α-GaN, (0001) plane strained biaxially by +1.5% by GW (G0W0@PBE) → calculated electronic band gap 2.70 eV [experiment: unstrained GaN (2H, P63mc): band gap = 3.39 eV (direct)]
AlBN2 in Pmm2, at 1.5 GPa by optB88-vdW → calculated smallest direct gap 3.024 eV
CsAgCoF4 in P21/c by PBE+U → cell parameter a 6.198 Å, b 9.425 Å, lattice parameter c 12.31 Å, β angle of the conventional unit cell 119.8 deg
BaPbTi2O6 in Amm2, +0.75% biaxial strain in the (001) plane by DFT (PBE) → reciprocal of the direction-averaged inverse hole effective mass 1.458 m₀, strain energy per atom 1.393 meV atom⁻¹, average in-plane stress (σxx + σyy)/2 (tensile > 0) 2.288 GPa
HfReS₂Se₂ in No. 187 by DFT-LDA → V/N 20.1 Å3/atom
tetragonal SrZrO₃ in No. 140, [001] axis strained uniaxially by -1.6% by DFT (PBE) → V/N 14.1 Å3/atom [experiment: unstrained SrZrO3 (Pnma): volume = 13.79 Å³/atom (diffraction)]
InGa₂Al₂Sb₅ in No. 160, applied [112̄0]–[11̄00] shear of +1.8% by RPBE → calculated smallest direct gap 0.176 eV
Nb₄TaVC₂N₄ in No. 8, [100] axis strained by +2%, remaining dimensions unchanged by PET-OMat-S (machine-learned potential) → strain energy per atom 7.447 meV atom⁻¹, uniaxial stress (tension positive) 10.43 GPa
CdZnTe₂ in No. 156 by r2SCAN meta-GGA → calculated electronic band gap 1.42 eV
ZrSiS in No. 129, (001) plane strained biaxially by +1% by DFT-LDA → cell parameter a 3.527 Å, lattice parameter c 7.922 Å, D_calc 5.103 g cm⁻³, average distance from each atom to its closest neighbor 2.587 Å, smallest first-neighbour distance of sulfur 2.633 Å, longest center-to-vertex distance in the S coordination polyhedron 2.761 Å [experiment: unstrained ZrSiS (tetragonal, P4/nmm): a = 3.544 Å, density = 4.96 g/cm³ (calculated from X-ray cell)]
CrZrCN in R3m by SevenNet-0 (machine-learned potential) (remark: not the ground state) → second-order elastic constant C11 260.8 GPa, second-order elastic constant C12 240.8 GPa, second-order elastic constant C13 111.7 GPa, second-order elastic constant C33 232.1 GPa, second-order elastic constant C44 -9.54 GPa
W₃MoS₈ in No. 187 by PBE+D3(BJ) → cell parameter a 3.152 Å, lattice parameter c 24.23 Å, D_calc 7.198 g cm⁻³, average distance from each atom to its closest neighbor 2.405 Å
zinc-blende CdTe in No. 216, (001) plane strained biaxially by +0.75% by DFT-LDA → V/N 33.7 Å3/atom [experiment: unstrained CdTe (F-43m): volume = 34.01 Å³/atom (diffraction)]
SnSi₇C₈ in No. 156 by PET-OMAD-S (machine-learned potential) → bulk modulus K 199 GPa
Cs2TiF6 in P-3m1 by r2SCAN meta-GGA → V/N 18.4 Å3/atom [experiment: volume = 18.59 Å³/atom (295 K, diffraction)]
RuAg in No. 187, with the lattice vectors of CoAg by DFT-LDA → density of states within about 0.2 eV of the Fermi energy 1.331 states/eV per atom, mean Fermi velocity ⟨vF⟩ 3.495 10⁵ m/s, largest on-site spin moment 0.000 μ_B
Ta₃Nb₂N₅ in No. 38 by optB88-vdW → density of states within about 0.2 eV of the Fermi energy 0.065 states/eV per atom
NbN in No. 225, with the lattice vectors of HfN by PBE+SOC → density of states within about 0.2 eV of the Fermi energy 0.547 states/eV per atom
CuO in P42/mmc, -1.2% uniaxial strain along [001] by DFT (PBE) → V/N 11.2 Å3/atom [experiment: unstrained CuO (C2/c): volume = 10.11 Å³/atom (diffraction)]
Ag₅PS₄Cl₂ in No. 38 by r2SCAN meta-GGA → cell parameter a 7.408 Å, b 11.21 Å, lattice parameter c 6.205 Å, D_calc 4.958 g cm⁻³, average distance from each atom to its closest neighbor 2.337 Å [experiment: a = 7.409, b = 11.143, c = 6.258 Å (diffraction, on the paper's own axes)]
CoRu in No. 25 by DFT (PBEsol) → density of states within about 0.2 eV of the Fermi energy 1.298 states/eV per atom, spin polarization P close to the Fermi level -16.37 %, largest on-site spin moment 0.899 μ_B
zincite (ZnO), [0001] axis strained uniaxially by +2% by r2SCAN meta-GGA → calculated smallest direct gap 1.111 eV [experiment: unstrained ZnO (wurtzite, P63mc): band gap = 3.2 eV]
Al₂SeS, two-dimensional structure by DFT (PBEsol) (remark: doubtful) → electron affinity 4.08 eV
RuCoNi₂Si₈ in No. 160, at p = 6 GPa by DFT (PBEsol) → density of states within about 0.4 eV of the Fermi energy 0.258 states/eV per atom
KNbO₃ in No. 99, [100] axis strained uniaxially by -1% by HSE06@PBE → calculated electronic band gap 3.52 eV
SbNbO4 in Pnna by DFT (PBEsol) → E − E(P21/c) -30.83 meV atom⁻¹
TiO₂ in No. 136, with the lattice vectors of SnO₂ by HSE06 hybrid DFT → calculated electronic band gap 2.94 eV [experiment: unstrained TiO2 (rutile, P42/mnm): band gap = 3.03 eV (direct forbidden)]
MgZnO₂ in No. 187 by DFT (PBEsol) → static dielectric constant ε0 11.4
SiGe in No. 156, at p = 3 GPa by PET-MAD-S 1.6 (machine-learned potential) → lowest zone-center optical phonon frequency (negative if imaginary) 60.15 cm^-1
Ga3In2P5 in R3m by PET-OMAD-S (machine-learned potential) → V/N 22.2 Å3/atom
SnGeSi₁₀ in No. 8, (100) plane strained biaxially by -3% by AM05 → strain energy per atom 24.86 meV atom⁻¹, average in-plane stress (σxx + σyy)/2 (tensile > 0) -6.404 GPa
LaAgOS in No. 156, [11̄00] axis strained uniaxially by +2.4% by DFT (PBEsol) → cell parameter a 4.188 Å, lattice parameter c 5.773 Å, D_calc 5.713 g cm⁻³, average distance from each atom to its closest neighbor 2.379 Å, smallest first-neighbour distance of lanthanum 2.368 Å, longest center-to-vertex distance in the La coordination polyhedron 2.438 Å [experiment: unstrained LaAgOS (P4/nmm): density = 6.3 g/cm³ (directly measured, not from X-ray cell, measured density)]